Simulation summary

Al4SiC4 [P63mc], -2% uniaxial strain along [0001] by r²SCAN → calculated E$_{g}$ (direct) 2.094 eV; vs experimental value: unstrained Al4SiC4 (hexagonal wurtzite-type Al4SiC4, P63mc): smallest direct gap = 3.2 eV (phase modulated spectroscopic ellipsometry)